SnZrGe4Si2O16 (space group #8) by HSE06@PBE => computed minimum vertical band gap 3.998 eV
zinc-blende BP (space group F-43m) by GGA-PBE => computed minimum vertical band gap 3.422 eV; vs measured: BP (F-43m): smallest direct gap 4.25 eV (film, photo- and electroreflectance)
Sn3HfO8 (space group #111), under 4 GPa pressure by HSE06@PBE => computed minimum vertical band gap 3.524 eV
Mg6SeTe5 (space group P3m1) by HSEsol => computed minimum vertical band gap 2.719 eV
Ge2O3H2 (space group #148) by PBEsol+D3 => computed minimum vertical band gap 4.548 eV
MgCdZn2O4 (space group Pm), +1.6% biaxial strain in the (001) plane by HSE06@PBE => computed minimum vertical band gap 2.231 eV
Hf2ScCsO6 (space group #123) by GGA-PBE => computed minimum vertical band gap 2.056 eV
La2ZnTi3O10 (space group I-4m2) by GGA-PBE => computed minimum vertical band gap 2.313 eV
B1 yttrium mononitride, -0.8% [110] uniaxial strain by RPBE => computed minimum vertical band gap 0.654 eV; vs measured: unstrained YN (Fm-3m): smallest direct gap 1.45 eV (powder, optical absorption edge)
ScGe2SbTe5 (space group #156), biaxial ε∥ = +1%, (10-10) plane by DFT-LDA => computed minimum vertical band gap 0.465 eV
potassium peroxide (space group #189) by r2SCAN+rVV10 => computed minimum vertical band gap 2.705 eV
Ga2InP3 (space group #146), with the lattice vectors of InGa2As3 by GGA-PBE => computed minimum vertical band gap 0.430 eV
CuAu-I ordered In0.5Ga0.5As by r²SCAN => computed minimum vertical band gap 0.290 eV; vs measured: In0.5Ga0.5As (alloy, F-43m): band gap 0.72 eV (polycrystal, 300 K, direct, n = 5e16 to 2.5e18 cm-3, photoconductivity)
BiLi3O4 (space group #31) by PBE+U => computed minimum vertical band gap 1.378 eV
ordered CdS0.5Se0.5 (space group #156) by HSE06@PBE => computed minimum vertical band gap 1.441 eV
PbSnHfTiO6 (space group F-43m), at 9 GPa by HSE03 => computed minimum vertical band gap 2.824 eV
ZnSnO3 (space group R32), +2% biaxial strain in the (0001) plane by HSE06@PBE => computed minimum vertical band gap 2.946 eV; vs measured: unstrained ZnSnO3 (R-3): optical gap 3.7 eV (at an unstated temperature, by optical absorption)
SnZnCdO4 (space group #74), +1.6% biaxial strain parallel to (010), zero out-of-plane strain by GGA-PBEsol => computed minimum vertical band gap 0.345 eV
InAlPAs (space group Pmm2) by LAK => computed minimum vertical band gap 1.582 eV
gallium(II) sulfide, 2D slab, uniaxial Δa/a0 = +1.6% at fixed transverse dimensions, with a the shortest lattice vector by HSE06@PBE => computed minimum vertical band gap 3.454 eV
Sr2TiPbO6 (space group P4/mmm) by DFT-LDA => computed minimum vertical band gap 0.719 eV
InAl5Sb6 (space group P3m1) by PBE0 => computed minimum vertical band gap 2.210 eV
Ga3PAs2 (space group #119) by GGA-PBE => computed minimum vertical band gap 0.582 eV
HfSi3O8 (space group #65) by HSE06@PBE => computed minimum vertical band gap 5.380 eV